DFT results

SCAN run on Ti2HfCN2 (P3m1, No. 156), vanadium at the titanium position (next to 3 C and 3 N), x_V = 25% finished: density of states within about 0.4 eV of the Fermi energy = 0.375 states/eV per atom
DFT (LDA) run on LiNbO3-type LiTaO3 finished: V/N = 10.2 Å³/atom [experiment: volume = 10.57 Å³/atom (293 K, diffraction)]
DFT-PBEsol run on Ti3HfCN3 (R3m, No. 160), Bi_Hf, 1 out of 4 finished: density of states within about 0.4 eV of the Fermi energy = 0.344 states/eV per atom
DFT-HSE06 run on scandium indium aluminum nitride ScInAl2N4 (P3m1, No. 156), (11-20) facet, 6.6-Å-thick slab finished: EA = 2.85 eV
HSE06@PBE run on antifluorite Na2Te (111) surface, 8.4-Å-thick slab finished: calculated smallest direct gap = 2.916 eV
PBE+D3(BJ) run on Mg2PBr (R3m) finished: calculated energy gap = 0.46 eV
r²SCAN+rVV10 run on tantalum niobium carbide Ta3NbC4 (R-3m, No. 166), V_Ta (q = 0) (site 1 of 2), 32-atom simulation cell, with respect to the elemental phases (remark: doubtful: it includes the strain energy of another functional's geometry) finished: defect formation enthalpy ΔHf = 4.45 eV
HSE06@PBE run on rh-In2O3 finished: calculated energy gap = 2.68 eV [experiment: band gap = 3.0 eV (corundum type, approximate)]
SevenNet-0 (machine-learned potential) run on Hf2SiGeO8 (P-1, No. 2) finished: transverse wave speed cT in a polycrystalline solid = 3.728 km/s, θD^el = 562.2 K
MACE-MPA-0 (machine-learned potential) run on Ni3RuGeSi (Pmn2_1, No. 31) finished: K0 = 194 GPa
DFT-PBEsol run on zirconium titanium oxide ZrTiO4 (C2/m, No. 12), (110) facet, 10.9-Å-thick slab finished: EA = 4.04 eV
DFT-r2SCAN run on delafossite PdCoO2 (11-20) surface, 5.6-Å-thick slab (remark: doubtful: it includes the strain energy of another functional's geometry) finished: surface energy = 1.89 J/m2
CHGNet 0.3.0 (machine-learned potential) run on B1 PbSe (110) surface, 11.0-Å-thick slab finished: surface energy = 0.17 J/m2
DFT-PBE run on rock-salt NiO (001) surface, 8.2-Å-thick slab (remark: doubtful) finished: density of states within about 0.2 eV of the Fermi energy = 0.965 states/eV per atom
DFT-PBE run on hafnium titanium carbide HfTiC2 (R-3m, No. 166), Zr_Ti, 1 out of 7 finished: density of states within about 0.4 eV of the Fermi energy = 0.162 states/eV per atom
PBE+D3(BJ) run on NbSSe (R3m), sheet, 4 layers finished: energy of cleavage = 0.60 J/m2